Task: estimate the HSEsol result for FePS3 in C2/m.
Answer: E_form -0.55 eV per atom

Task: estimate the BLYP result for szomolnokite (FeSO₄·H₂O) in C2/c.
Answer: calculated Eg 0.49 eV

Task: estimate the r2SCAN+D3 result for KAsSe₂ in Cc.
Answer: E_form -0.72 eV per atom

Task: estimate the r2SCAN+rVV10 result for hcp Lu.
Answer: C33 103 GPa, C44 37.2 GPa and C66 33.7 GPa
Measurements on it find a C33 of 83.35 GPa (hcp, single crystal, 77.2 K), a C44 of 26.8 GPa (single crystal) and a C66 of 27.1 GPa (hcp, single crystal, 300.1 K).

Q: What does AM05 give for CrB-type HfPt?
A: The unit-cell parameter a is 3.334 angstrom, the cell parameter along the b axis is 10.223 angstrom and the unit-cell edge length c is 4.267 angstrom.

Task: estimate the r²SCAN result for LiBa4Ta3O12 in P63mc.
Answer: cohesive energy E_coh 6.64 eV per atom

Q: What does rVV10 give for D022 VNi₃ in I4/mmm?
A: The unit-cell parameter a is 3.547 angstrom and the unit-cell edge length c is 7.247 angstrom.
Measurements on it find a = 3.543, c = 7.221 Å.

Q: What does HSE give for CrBr₃ in R-3 (remark: the highest of several in any direction)?
A: The LO phonon frequency at Γ is 318 1/cm.